DFT results

## CoSi2 (space group P-3m1)
DFT (LDA) results
average volume per atom: 11.7 Å3/atom
measured: CoSi2 (Fm-3m): volume = 12.87 Å³/atom (diffraction)

## Ga2TeSe (space group P3m1)
PBE+D3(BJ) results
average volume per atom: 27.1 Å3/atom